## Pd3P2S8 (P-3m1)
PBE+D3(BJ) results
cell volume per atom: 22 Å^3/atom
experimental value: volume = 22.54 Å³/atom (diffraction)

## tungsten phosphide, (100) thin film, about 9 Å thick, with C for the outermost P
PW91 results
work function φ: 5.0 eV

## Sc2AlN3(100) surface (#12), 13.8 Å film
GGA-PBEsol results
electron affinity: 3.6 eV

## HfTa2NbC4 (#10), V_C× center (next to 1 Hf, 2 Nb and 3 Ta), 32-atom cell
GGA-PBEsol results
DOS within ~0.4 eV of EF: 0.285 states/eV per atom

## WMo2Ge4Si2(001) surface (#12), 6.2 Å film
SevenNet-l3i5 (machine-learned potential) results
surface energy: 1.2 J/m^2

## HfTiSi(001) surface (#63), 4.3 Å film
GGA-PBE results
remark: doubtful: it includes the strain energy of another functional's geometry
surface energy: 1.4 J/m^2

## Al4BiAs2Sb(11-20) surface (#160), 8.5 Å film
GGA-PBE results
average nearest-neighbour interatomic distance: 2.534 Å
vertical distance between the film's topmost and bottommost nuclei: 7.628 Å
shortest interatomic distance: 2.456 Å

## aluminum arsenide(110) surface, 6.0 Å film
GGA-PBE results
electron affinity: 4.9 eV
experimental value: AlAs (zincblende, F-43m): electron affinity = 3.5 eV (298 K)

## MnBi2Se2Te2 (#166), free-standing 2D crystal, 1 layer
DFT-LDA results
electron affinity: 4.2 eV

## Ti2AlN (P63/mmc)
GGA-PBEsol results
unit-cell edge length a: 2.968 Å
cell length c: 13.54 Å
experimental value: a = 2.987 Å (powder, X-ray diffraction)

## MgZn2Te3 (P3m1)
r2SCAN+rVV10 results
formation energy from the elements: -0.7 eV per atom

## GaAl2InO6 (Pm)
GGA-PBEsol results
formation energy from the elements: -2.4 eV per atom

## HfSnTe3S (#6)
LAK results
remark: doubtful: it includes the strain energy of another functional's geometry
formation energy from the elements: -0.6 eV per atom

## TiSn2S3Se3 (R3), sheet, 3 layers
r2SCAN+D3(BJ) results
remark: doubtful
electron affinity: 6.2 eV

## TiSnO4(010) surface (#65), 10.1 Å film
rev-vdW-DF2 results
remark: doubtful: it includes the strain energy of another functional's geometry
surface energy: 1.0 J/m^2

## YPtIn (#157)
GGA-PBEsol results
DOS within ~0.4 eV of EF: 0.600 states/eV per atom

## gallium(III) phosphide(110) surface, 15.4 Å film
r2SCAN meta-GGA results
electron affinity: 4.2 eV
experimental value: electron affinity = 3.74 eV ((110) face, photoemission ionisation energy less the band gap)

## Hf4S3Te5, free-standing 2D crystal
GGA-PBE results
computed energy gap: 0.0 eV

## Ca3S2Se(11-20) surface (#187), 6.0 Å film
r2SCAN meta-GGA results
ionization potential: 4.5 eV

## indium(III) phosphide(110) surface, 8.3 Å film
PET-OMat-S (machine-learned potential) results
surface energy: 0.6 J/m^2
experimental value: surface energy = 0.86 J/m² ((110) face, fracture surface energy)

## Ge2Si3 (#8)
GGA-PBEsol results
unit-cell edge length a: 6.772 Å
lattice parameter b: 19.56 Å
cell length c: 3.911 Å

## Zr2TiN3 (P-3m1), (10-10) surface, 10.9 Å film
DFT-LDA results
remark: doubtful: it includes the strain energy of another functional's geometry
surface energy: 3.1 J/m^2

## L11 PtPd (R-3m), neutral Pt vacancy, 32-atom cell, Pd-rich
DFT-LDA results
remark: doubtful: it includes the strain energy of another functional's geometry
formation enthalpy: 1.7 eV

## NbPS(001) surface (#71), 17.9 Å film
r2SCAN+rVV10 results
remark: doubtful: it includes the strain energy of another functional's geometry
surface energy: 1.6 J/m^2